First-principles data

The (0 0 1) surface plane of Mo1 Si4 Ti1 [C2/m] (7.1 Å film) was studied in r2SCAN+SOC, where its E_vac − EF equals 4.4 eV.
Ba6HfZr3O14 [Amm2] was studied in DFT-r2SCAN (remark: doubtful), where its direction-averaged hole mass mh (harmonic mean) equals 1.482 m0.
W2MoGe2Si4 [I4mm] was studied in DFT-PBEsol, where its DOS near EF (about ±0.2 eV) equals 0.126 states/eV per atom, its G_Hill equals 181.4 GPa, its aggregate Young's modulus Y (VRH) equals 424.2 GPa, its elastic constant C11 equals 406.2 GPa, its elastic constant C12 equals 120.4 GPa and its elastic constant C13 equals 97.15 GPa.
The (1 0 0) surface plane of Al8 Mo2 Nb1 [C2/m] (13.6 Å film) was studied in DFT-HSE06, where its E_vac − EF equals 3.7 eV.
Within DFT-r2SCAN, the (1 1 0) surface plane of Co3 Fe2 Mn1 [P4/mmm] (8.0 Å film) is found to have a calculated band gap Eg of 0.0 eV.
Within DFT (LDA), the (100) surface of Ti4CO5 [C2/m] (18.3 Å film) is found to have an E_vac − EF of 3.8 eV.
Within vdW-DF-C09, a chromium dopant on a manganese site in Mn1 Ti1 V1 W1 [F-43m] (1 in 8) (remark: doubtful: it includes the strain energy of another functional's geometry) is found to have an energy of substitution of 0.5 eV.
A lithium dopant on a sulfur site in Ga1 S1 [R-3m] (1 in 14) was studied in DFT (LDA) (remark: doubtful: the moment doesn't fit the electron count, so bands are partly filled on this k-mesh), where its net spin magnetic moment per cell equals 0.615 μB and its maximum local spin moment equals 0.044 μB.
Within DFT-PBEsol, the (11-20) surface plane of C4 Hf2 Si1 Zr1 [P3m1] (7.0 Å film) is found to have a calculated direct band gap of 0.934 eV.
Within r2SCAN+rVV10, B4 Nb3 [Immm] is found to have an atomic volume of 10 A^3/atom. As measured, B4 Nb3 (Immm) has a volume of 10.97 Å³/atom (diffraction).
Within PET-OMat-S (machine-learned potential), Ge1 Mo2 Si7 V2 [Cm] is found to have a bulk modulus of 181 GPa.
I substituting for Br in RhTe6Br3 [R-3c] (1 in 12) was studied in rVV10, where its energy of substitution equals 0.3 eV.
The (1 0 1) surface plane of Al2 Ti3 Zn1 [P4/mmm] (10.8 Å film) was studied in DFT (LDA) (remark: doubtful: it includes the strain energy of another functional's geometry), where its surface energy equals 2.4 J/m^2.
Within rev-vdW-DF2, Ni10As2TeSe3 [Amm2] is found to have a formation enthalpy of -0.2 eV per atom.
Within PET-OMat-S (machine-learned potential), Au2 Pd5 Sb1 [I4/mmm] is found to have a bulk modulus of 147 GPa.
The (10-10) surface of CsNa2Bi [P-3m1] (9.7 Å film) was studied in DFT (LDA) (remark: doubtful: it includes the strain energy of another functional's geometry), where its surface energy equals 0.3 J/m^2.
Within DFT-r2SCAN, Sc substituting for Y (17-fold site) in Y3Ag3Ga8 [C2/m] (1 in 6) is found to have a DOS near EF (about ±0.4 eV) of 0.281 states/eV per atom.
A potassium dopant on a strontium site in layered perovskite Sr2TiO4 (1 in 10) was studied in rMS-RPBEl, where its net spin magnetic moment per cell equals 1 μB and its maximum local spin moment equals 0.111 μB.
ordered Cd0.375Hg0.625O [P1] was studied in N12 (remark: doubtful: it includes the strain energy of another functional's geometry), where its mixing energy relative to HgO and CdO in the Pnma structure equals 12.08 meV/atom.
Within DFT-PBEsol, Se substituting for S (site 5 of 5) in Cd4Zn4S5Te3 [P3m1] (1 in 15) is found to have an energy of substitution of 0.0 eV.
Within DFT-r2SCAN, a neutral palladium antisite on the antimony site (8-fold site) in Ce1 Pd1 Sb2 [P4/nmm] (32-atom cell) is found to have an average outward displacement of the defect's nearest neighbors of -0.104 Å and a maximum change in position of a host atom of 0.234 Å.
A hafnium dopant on a zirconium site in Fe3 Si1 Zr2 [P6_3/mmc] (8.33% Hf) was studied in PBEsol+DMFT, where its largest persistent d-electron local moment in the paramagnet equals 0.906 μB and its largest unscreened (instantaneous) d-shell local moment equals 1.949 μB.
A slab model of the (0001) surface of Cu3 Sn1 (about 8 Å thick, with In for the outermost Sn) was studied in AM05, where its calculated band gap Eg equals 0.0 eV.
H2 Hf1 Se2 [C2/m] was studied in DFT (LDA) (remark: doubtful), where its CBM effective mass equals 0.49 m0.
Within AM05, a cadmium dopant on an aluminum site (12-fold site) in Al4 Co1 Mn3 [P4/mmm] (1 in 16) is found to have a DOS near EF (about ±0.4 eV) of 0.576 states/eV per atom, a spin polarisation near the Fermi level of -33.26 %, a net spin magnetic moment per cell of 29.48 μB and a maximum local spin moment of 2.561 μB.
Al1 Ga1 O6 Sc2 [R-3] was studied in DFT-r2SCAN, where its direction-averaged hole mass mh (harmonic mean) equals 1.183 m0, its G_Hill equals 93.89 GPa, its aggregate Young's modulus Y (VRH) equals 238.1 GPa, its elastic constant C11 equals 381.2 GPa, its elastic constant C12 equals 173.4 GPa and its elastic constant C13 equals 73.21 GPa.
Within DFT (LDA), a zirconium dopant on an indium site in Al1 In1 Te4 Zn1 [I-4] (1 in 5) (remark: doubtful: it includes the strain energy of another functional's geometry) is found to have an energy of substitution of 0.5 eV.
C1 Pd3 [P6_322] was studied in TM, where its formation enthalpy equals 0.2 eV per atom.
The (10-11) surface of Fe3Ga2 [R-3m] (13.5 Å film) was studied in DFT-PBEsol, where its calculated band gap Eg equals 0.0 eV.
Within DFT-r2SCAN, the (1 0 0) surface plane of Ca1 Ga2 In2 [I4/mmm] (6.8 Å film) is found to have a surface energy of 0.6 J/m^2.
Within CAM-B3LYP, Ge1 Mg1 O6 Sc2 [R3] is found to have a calculated maximum gap around the Fermi energy of 9.511 eV and a calculated E_gap (HOMO-LUMO) of 9.511 eV.
Within DFT-PBEsol, a neutral titanium monovacancy in Mn1 Se8 Ti4 [I-4m2] (26-atom cell) is found to have an average outward displacement of the defect's nearest neighbors of 0.030 Å and a maximum change in position of a host atom of 0.178 Å.